triclinic C10H12Br2CuN4O2 (P-1, #2) by PET-OMat-S+D3(BJ) (machine-learned potential) → mean atomic volume 11 Å³ per atom; vs experiment: volume = 10.84 Å³/atom (123 K, diffraction)
triclinic C18H12Br4 (P-1, #2), at 6 GPa by rVV10 → mean atomic volume 10 Å³ per atom
cubic Ta3NbFe4Co4Ga4 (P-43m, #215), at 2 GPa by PET-OMat-S (machine-learned potential) → mean atomic volume 13 Å³ per atom
SrHOCl (P63mc) by DFT-HSE06 → mean atomic volume 19 Å³ per atom
monoclinic Ru3Ni2Al5 (P2/m, #10), +0.75% biaxial strain in the (001) plane by MACE-MPA-0 (machine-learned potential) → mean atomic volume 13 Å³ per atom
trigonal WMo2Se2Te4 (P3m1, #156) by DFT (LDA) → mean atomic volume 23 Å³ per atom
corundum-type Mg4Ta2O9 (P-3c1), P-3c1 order with 50% unlike pairs by DFT-PBEsol → mean atomic volume 11 Å³ per atom; vs experiment: Mg4Ta2O9 (P-3c1): volume = 10.82 Å³/atom (diffraction)
monoclinic Ag2AlInO4 (P2/m, #10) by optB86b-vdW → mean atomic volume 13 Å³ per atom
orthorhombic WCrMn (Imma, #74) by PET-OMat-S (machine-learned potential) → mean atomic volume 13 Å³ per atom
triclinic C18H12P4 (P-1, #2) by HSE06+D3 → mean atomic volume 13 Å³ per atom
C2CdN2Se2 (P21/c) by rVV10 → mean atomic volume 21 Å³ per atom
chalcopyrite ZnGeAs2 (I-42d), at 0.5 GPa by DFT-HSE06 → mean atomic volume 23 Å³ per atom; vs experiment: ZnGeAs2 (I-42d) at ambient pressure: volume = 22.40 Å³/atom (diffraction)